SevenNet-0 (machine-learned potential) run on cubic Na3SbSe4 (space group I-43m), +1.2% biaxial strain in the (001) plane finished: cell volume per atom = 27.2 Å³ per atom; vs experimental value: unstrained Na3SbSe4 (I-43m): volume 26.38 Å³/atom (diffraction)
GGA-PBEsol run on ScAlO3 (space group I4/mcm) finished: cell volume per atom = 9.4 Å³ per atom; vs experimental value: ScAlO3 (Pnma): volume 9.30 Å³/atom (283 K, diffraction)
GGA-PBEsol run on tetragonal Ca2 Se1 Te1 (space group #129) finished: cell volume per atom = 28.4 Å³ per atom
GGA-PBEsol run on HgMnS2 (space group R3m) (remark: not the ground state) finished: cell volume per atom = 23.1 Å³ per atom